First-principles data

| Compound | Space group | Case | expt. | Method | Remark | Computed band gap [eV] |
|---|---|---|---|---|---|---|
| beta-silver iodide | P63mc | geometry: r2SCAN-rVV10 | band gap = 2.8 eV | CAM-B3LYP | - | 5.13 |
| BaTe4O9 | C2/c | - | - | r2SCAN0 | - | 5.44 |
| Na3VB6O13 | P212121 | - | - | HSE06+D3 | - | 5.32 |
| β-cadmium tellurite | - | - | CdTeO3 (phase not stated): band gap = 3.9 eV (direct) | HSE06, corrected for spin-orbit coupling | - | 3.86 |
| antifluorite Mg2Ge | Fm-3m | on the r2SCAN structure | band gap = 0.55 eV (cubic) | an optimally tuned hybrid with spin-orbit coupling | - | 0.46 |
| O3-LCO | - | DFT+U geometry obtained with the r2SCAN functional | - | r2SCANh | - | 3.40 |
| cesium arsenide (Cs3As) | P63cm | geometry: r2SCAN-rVV10 | - | r2SCANh | - | 0.82 |
| HgIn2Te4 | I-42m | geometry: r2SCAN-rVV10 | band gap = 0.9 eV (defect stannite, single crystal, 300 K, direct, E perpendicular to c, electroreflectance) | HSE06 | - | 1.20 |
| gadolinium calcium oxyborate (Ca4GdO(BO3)3) | Cm | - | - | HSE06+D3 | - | 6.30 |
| α-LFP | - | - | - | revPBE | - | 0.59 |
| Ba3GeS5 | Pnma | on the r2SCAN+rVV10 structure | band gap = 3.0 eV (orthorhombic, single crystal) | G0W0@PBE | - | 3.58 |
| scheelite-type CaMoO4 | I41/a | - | band gap = 4.5 eV (tetragonal scheelite, single crystal, optical absorption) | HSEsol | - | 5.03 |
| KIn(TeO3)2 | Pnma | on the r2SCAN structure | - | HSE06 | - | 4.11 |
| Tl2Hg3S4 | C2/c | geometry: r2SCAN-rVV10 | optical gap = 2.05 eV (at an unstated temperature) | G0W0@HSE06 | - | 2.68 |
| AgAuTe4 | P2/c | - | band gap = 0 eV (metallic, no gap) | BEEF-vdW | - | 0.00 |
| CsSmCdSe3 | Cmcm | geometry: r2SCAN-rVV10 | band gap = 2.45 eV (single crystal, (001) face) | DD-RSH-CAM | 4f levels left out | 3.63 |
| matlockite-type SrClF | P4/nmm | - | - | vdW-DF3-opt2 | - | 5.79 |
| lithium nitride (Li3N) | P6/mmm | - | band gap = 2.2 eV (300 K) | revPBE+D3 | - | 1.17 |
| β-RuP4 | P-1 | on the r2SCAN structure | band gap = 0.64 eV (h, triclinic, powder, 400 to 550 K, thermal gap, twice the resistivity activation energy, resistivity vs temperature) | HSE06 with spin-orbit coupling | - | 1.92 |
| cristobalite-type BPO4 | I-4 | - | - | r2SCAN | - | 8.23 |
| rock-salt RbH | Fm-3m | - | band gap = 4.91 eV (powder, optical transmission) | r2SCAN | - | 3.35 |
| zinc-blende boron phosphide | - | geometry optimized with r2SCAN | band gap = 2.1 eV (indirect) | an optimally tuned hybrid | - | 2.06 |
| Ga2Sn2S5 | Pna21 | geometry optimized with r2SCAN | Ga2Sn2S5 (orthorhombic): band gap = 2.02 eV | G0W0@HSE06 | - | 2.77 |
| LiBaB9O15 | R-3c | geometry optimized with r2SCAN | - | r2SCAN0 | - | 8.42 |
| KSb | P21/c | geometry: r2SCAN-rVV10 | band gap = 0.9 eV | G0W0@PBE | - | 1.36 |
| Ba2V4Te3O18 | C2/c | - | - | PBE+D3 | - | 2.76 |
| NaLiHSiB3O8 | P21/c | - | - | BLYP | - | 5.18 |
| bismuth germanate (Bi4Ge3O12) | I-43d | - | band gap = 4.1 eV (eulytite, 298 K, approximate) | r2SCANh | - | 4.96 |
| Pb2Nb2O3(SeO3)4 | C2/c | - | Pb2Nb2O3(SeO3)4 (monoclinic): band gap = 3.15 eV | HSEsol | - | 3.85 |
| Na2Ga2GeS6 | Fdd2 | geometry optimized with r2SCAN | band gap = 3.29 eV (orthorhombic) | G0W0@r2SCAN, plus r2SCAN's shift by spin-orbit coupling | - | 4.54 |
| NaCl-type barium oxide | - | - | band gap = 4.2 eV (single crystal) | r2SCAN0 | - | 4.23 |
| CsBiGeS4 | P21/c | - | CsBiGeS4 (monoclinic): band gap = 2.28 eV | PBE | - | 1.98 |